First-principles data

[r2SCAN+U+rVV10] VFeO₄-I: atomic volume = 13 Å3/atom [observed: volume = 12.85 Å³/atom (diffraction)]
[r2SCAN] NiZr₂Si₄SbTe (Cmmm): atomic volume = 18 Å3/atom
[r2SCAN+U] Ti₂PbO₆ (C2/m): atomic volume = 12 Å3/atom
[r2SCAN] AlMn₄B₅ (Pmmm): atomic volume = 9 Å3/atom
[r2SCAN] MnYSi (P4/nmm): atomic volume = 19 Å3/atom
[r2SCAN+rVV10] cinnabar HgTe: atomic volume = 31 Å3/atom [observed: HgTe (F-43m): volume = 33.70 Å³/atom (diffraction)]
[r2SCAN] SnAl₂InAu₂ (P4/nmm): atomic volume = 21 Å3/atom
[HSEsol] Nb₈InBa₈K₇S₃₂ (P1): atomic volume = 28 Å3/atom
[r2SCAN] Li4CaMo3O12 (P2/c): atomic volume = 11 Å3/atom
[PBEsol] W5As4 (I4/m): atomic volume = 17 Å3/atom
[r2SCAN] Th₂SrBaRb₂Cs₂O₈ (P2): atomic volume = 21 Å3/atom
[r2SCAN+rVV10] MoSn₂GaBe₂Ag₆Te₁₂ (Fmm2): atomic volume = 30 Å3/atom